{"formula": "Fe₂GaV", "sg": "P4/mmm, no. 123", "xc": "PBEsol", "remark": "without LO-TO splitting", "ω_max(Γ) [cm^-1]": 332}
{"formula": "CsNaCd2Sb2", "sg": "P-3m1", "xc": "PBEsol", "remark": "without LO-TO splitting", "ω_max(Γ) [cm^-1]": 176}
{"formula": "Cd₂MgS₂Se", "sg": "Imm2, no. 44", "xc": "HSE06", "remark": "without LO-TO splitting", "ω_max(Γ) [cm^-1]": 334}
{"formula": "ordered BeMgSe₁.₅Te₀.₅", "sg": "R3m, no. 160", "xc": "r²SCAN", "remark": "without LO-TO splitting", "ω_max(Γ) [cm^-1]": 550}
{"formula": "Ga7As5Sb2", "sg": "I-4m2", "xc": "PET-OMat-S (machine-learned potential)", "remark": "without LO-TO splitting", "ω_max(Γ) [cm^-1]": 253}
{"formula": "CoO₆Sr₃", "sg": "C2/m, no. 12", "xc": "r²SCAN", "remark": "without LO-TO splitting", "ω_max(Γ) [cm^-1]": 682}
{"formula": "KLaPo₂", "sg": "P6₃/mmc, no. 194", "xc": "PET-MAD-S 1.6 (machine-learned potential)", "remark": "without LO-TO splitting", "ω_max(Γ) [cm^-1]": 145}
{"formula": "PdSTaTe₃", "sg": "P3m1, no. 156", "xc": "HSE06+D3(BJ)", "remark": "without LO-TO splitting", "ω_max(Γ) [cm^-1]": 309}
{"formula": "O₈SiSn₆", "sg": "F4̄3m, no. 216", "case": "5 GPa", "xc": "HSE06", "remark": "without LO-TO splitting", "ω_max(Γ) [cm^-1]": 897}
{"formula": "CdPtW", "sg": "P4/nmm, no. 129", "case": "under biaxial strain of -1.5% in the (001) plane", "xc": "MACE-MPA-0 (machine-learned potential)", "remark": "without LO-TO splitting", "ω_max(Γ) [cm^-1]": 168}
{"formula": "wolframite-type O₄ScTa", "sg": "P2/c, no. 13", "case": "ε_[100] = -2%, uniaxial", "xc": "PBEsol", "remark": "without LO-TO splitting", "ω_max(Γ) [cm^-1]": 823}
{"formula": "Al₂AsB₂P₃", "sg": "P3m1, no. 156", "xc": "LDA", "remark": "without LO-TO splitting", "ω_max(Γ) [cm^-1]": 726}
{"formula": "N₃ScZr₂", "sg": "P3̄m1, no. 164", "xc": "PET-MAD-S 1.6 (machine-learned potential)", "remark": "without LO-TO splitting", "ω_max(Γ) [cm^-1]": 538}
{"formula": "LaLiMgPd₂", "sg": "I4̄m2, no. 119", "case": "ε_[100] = +1.6%, uniaxial", "xc": "r²SCAN", "remark": "without LO-TO splitting", "ω_max(Γ) [cm^-1]": 375}
{"formula": "A15 W", "case": "under biaxial strain of +1.2% in the (110) plane", "xc": "HSE06", "remark": "without LO-TO splitting", "ω_max(Γ) [cm^-1]": 245}
{"formula": "MgTaNi2", "sg": "P4/mmm", "xc": "r²SCAN", "remark": "without LO-TO splitting", "ω_max(Γ) [cm^-1]": 274}
{"formula": "ordered BeHg₀.₅Zn₀.₅S₂", "sg": "P3m1, no. 156", "xc": "PBEsol", "remark": "without LO-TO splitting", "ω_max(Γ) [cm^-1]": 609}
{"formula": "pilsenite (Bi₄Te₃)", "experimental value": "Bi4Te3 (R-3m): highest zone-centre phonon = 132.2 cm⁻¹ (film, 50 nm, Raman)", "xc": "PET-OMAD-S (machine-learned potential)", "remark": "without LO-TO splitting", "ω_max(Γ) [cm^-1]": 130}
{"formula": "GeSi₄Sn", "sg": "Cm, no. 8", "xc": "PET-OMat-S (machine-learned potential)", "remark": "without LO-TO splitting", "ω_max(Γ) [cm^-1]": 488}
{"formula": "HgMg₂Se₆Zn₃", "sg": "P3m1, no. 156", "xc": "r²SCAN", "remark": "without LO-TO splitting", "ω_max(Γ) [cm^-1]": 329}
{"formula": "ordered GaP₀.₈₇₅As₀.₁₂₅", "sg": "P3m1, no. 156", "xc": "PBEsol", "remark": "without LO-TO splitting", "ω_max(Γ) [cm^-1]": 383}
{"formula": "Pb3SnSe3Te", "sg": "R3m", "case": "-3% biaxial strain in the (0001) plane, other dimensions held", "xc": "r²SCAN", "remark": "doubtful: differences from other cells or methods may come from unequal k-meshes, smearings or other settings; without LO-TO splitting", "ω_max(Γ) [cm^-1]": 163}
{"formula": "Ni₂Te", "sg": "P6₃/mmc, no. 194", "xc": "MACE-MPA-0 (machine-learned potential)", "remark": "without LO-TO splitting", "ω_max(Γ) [cm^-1]": 211}
{"formula": "Ba₃O₉Sc₂W", "sg": "P3̄m1, no. 164", "xc": "PBEsol", "remark": "without LO-TO splitting", "ω_max(Γ) [cm^-1]": 810}
{"formula": "BCl₃", "sg": "P6₃/m, no. 176", "case": "2 GPa", "xc": "PBEsol+D3(BJ)", "remark": "without LO-TO splitting", "ω_max(Γ) [cm^-1]": 933}
{"formula": "GeO₄Zn₂", "sg": "I4̄2m, no. 121", "experimental value": "GeO4Zn2 (R-3): highest zone-centre phonon = 802 cm⁻¹ (micro-Raman)", "xc": "PBEsol", "remark": "without LO-TO splitting", "ω_max(Γ) [cm^-1]": 728}
{"formula": "CdCu₂Zr", "sg": "Fm3̄m, no. 225", "xc": "PBEsol", "remark": "without LO-TO splitting", "ω_max(Γ) [cm^-1]": 204}
{"formula": "FTl", "sg": "P4/nmm, no. 129", "case": "1.5 GPa", "xc": "rVV10", "remark": "without LO-TO splitting", "ω_max(Γ) [cm^-1]": 208}
{"formula": "GaIr₂Ti", "sg": "Fm3̄m, no. 225", "case": "using the MnIr₂Ga cell parameters", "xc": "HSE12", "remark": "without LO-TO splitting", "ω_max(Γ) [cm^-1]": 269}
{"formula": "IrMgRuSn", "sg": "F4̄3m, no. 216", "xc": "PBEsol", "remark": "without LO-TO splitting", "ω_max(Γ) [cm^-1]": 308}
{"formula": "W2N", "sg": "P63/mmc", "case": "+3% biaxial strain in the (10-10) plane", "xc": "PET-MAD-S 1.6 (machine-learned potential)", "remark": "without LO-TO splitting", "ω_max(Γ) [cm^-1]": 512}
{"formula": "Fr2CuAgTiTe4", "sg": "C222", "xc": "PET-MAD-S 1.6+D3(BJ) (machine-learned potential)", "remark": "without LO-TO splitting", "ω_max(Γ) [cm^-1]": 271}